Calculated properties

At the B3LYP level, ZnLa₂MnO₆ [R-3] shows a magnetic moment of 0.30 μB/atom.

According to r²SCAN, KGaSiS₄ [I-4] has a C13 of 17.87 GPa, a C33 of 36.67 GPa, a C44 of 13.94 GPa, a Poisson's ratio (Voigt–Reuss–Hill average) of 0.260, an aggregate compressional wave velocity VP of 4.463 km s⁻¹ and a polycrystalline shear wave velocity of 2.543 km s⁻¹.

According to HSE, SrZrO3 [Cmcm] (+5.4% shear strain between [100] and [001]) has a calculated VBM–CBM gap of 5.02 eV.

Experiment gives unstrained NiWO4 (P2/c) an ordered moment of 2.25 μB (single crystal, for Ni, single-crystal neutron diffraction). At the HSE level, wolframite NiWO₄ (under biaxial strain of +2% in the (010) plane) shows a largest on-site spin moment of 1.739 μB and a median optical transition energy of 7.948 eV.

At the GGA-PBEsol level, Pt₂Ge₂TeSe [P2₁] shows a volume per atom of 19.3 Å3/atom.

According to HSE12s, InB₃P₃As [Cm] has a calculated VBM–CBM gap of 0.42 eV.

According to rVV10, RuGe [C2/m] has a N(E) within ~0.2 eV of EF of 0.762 states/eV per atom.

At the r²SCAN level, LaBiAl₂O₆ [P4/mmm] shows a conduction-band effective mass of 0.44 m₀.

At the r2SCAN0 level, C₈H₁₂Se₄ [P-1] shows a calculated Eg (direct) of 2.977 eV.

According to GGA-PBEsol, HfMn₂Ni₉ [P4/mmm] has a polycrystalline shear wave velocity of 3.129 km s⁻¹ and a Debye temperature from elastic constants of 462.4 K.

At the rev-vdW-DF2 level, Hf₃NbO₈ [P-4m2] (under biaxial strain of -2.25% in the (001) plane) shows a volume per atom of 10.5 Å3/atom.

At the r²SCAN level, CdCuO2 [I-42d] shows a N(E) within ~0.2 eV of EF of 0.368 states/eV per atom, a spin polarization near EF of -97.09 % and a largest on-site spin moment of 0.617 μB.

According to BEEF-vdW, RhNiAgIn₃ [Amm2] has a calculated VBM–CBM gap of 0.00 eV.

At the HISS+SOC level, a sheet of Hf4ZrSe10 (+3% biaxial strain in its plane) shows an ionisation energy of 6.60 eV.

At the r2SCAN+D3(BJ) level, C4H9NO4Te [Pc] shows a formation energy per atom of -0.59 eV atom⁻¹.

According to r2SCAN-L, PbHg4SeTe4 [Imm2] has a formation energy per atom of -0.16 eV atom⁻¹.

According to GGA-PBEsol, Mn₄CuC₂As [P-6m2] has a magnetic moment of 0.98 μB/atom.

At the r²SCAN level, Sc₃As₂Se [P-3m1] (under uniaxial strain of +0.5% in the [11-20] direction) shows a cell length a of 3.877 Å, a cell length c of 9.493 Å, a density ρ of 4.872 g cm⁻³, an average nearest-neighbor distance of 2.708 Å, a shortest center-to-vertex distance in the Sc coordination polyhedron of 2.676 Å and a longest Sc–neighbour distance in the first coordination sphere of 2.817 Å.

According to HSE, MnCo2Ni9 [P4/mmm] has a formation energy per atom of -0.18 eV atom⁻¹.

At the r²SCAN level, ordered Zr₀.₇₅Ti₀.₂₅Se [Fdd2] (under biaxial strain of -0.8% in the (100) plane) shows a volume per atom of 19.2 Å3/atom.

Experiment gives PbS (Fm-3m) a shear modulus of 34.3 GPa (treated as isotropic solid) and a Poisson's ratio of 0.276 (isotropic average of measured elastic constants). Experiment gives PbS (galena, Fm-3m) a Young's modulus of 83.3 GPa. At the LDA level, PbS [I4/mmm] shows a polycrystalline shear modulus in the Voigt-Reuss-Hill approximation of 37.19 GPa, a polycrystalline Young's modulus (Hill) of 93.76 GPa and a Poisson's ratio (Voigt–Reuss–Hill average) of 0.260.

At the GGA-PBEsol level, Si₂H₄O₂SSe [Pc] (remark: doubtful: it includes the strain energy of another functional's geometry) shows a formation energy per atom of -0.44 eV atom⁻¹.

At the PET-OMat-S (machine-learned potential) level, V₄TiC₅ [R-3m] (remark: without LO-TO splitting) shows an ω_max(Γ) of 717 1/cm.

At the vdW-DF2 level, C₇H₃F₂As [P2₁/m] shows a calculated VBM–CBM gap of 2.07 eV.